Simulation summary

We ran HISS on RuSe2 [Pa-3] (on the r2SCAN structure) and found that its theoretical lowest direct bandgap is 1.74 eV.

When barium boride [#221] is calculated with PBE+D3, the stiffness matrix element C33 is 402 GPa, the stiffness matrix element C44 is 111 GPa and the stiffness matrix element C66 is 111 GPa.

When Ba2GaSe4 [#14] is calculated with DFT-r2SCAN, the length of lattice vector a is 13.314 angstrom, the lattice constant b is 6.484 angstrom, the cell parameter along the c axis is 20.850 angstrom and the angle between the a and c axes is 104.30 °. Experiment gives it a = 13.239, b = 6.431, c = 20.643 Å (single crystal, single-crystal X-ray diffraction, on the paper's own axes).

When TiOBr [Pmmn] is calculated with HSE06+D3, the theoretical lowest direct bandgap is 2.26 eV. Experiment gives it a band gap of 1.65 eV.

When tetragonal TlS [I4/mcm] is calculated with DFT-HSE06, the length of lattice vector a is 7.947 angstrom and the cell parameter along the c axis is 6.894 angstrom. In the lab, it shows a = 7.79, c = 6.8 Å (TlSe type (B37), tetragonal, X-ray diffraction).

We ran optB88-vdW on tricesium arsenide [#185] and found that its volume per atom is 46.4 Å³/atom. Measurements on it find a volume of 46.77 Å³/atom (293 K, diffraction).

When Ti2Ga [#194] is calculated with RPBE, the heat of formation is -0.38 eV atom⁻¹. In the lab, it shows a formation enthalpy of -0.4042 eV/atom (powder, 298 K, direct synthesis calorimetry).

We ran LAK on ε-FeSi [P213] and found that its volume per atom is 11.4 Å³/atom.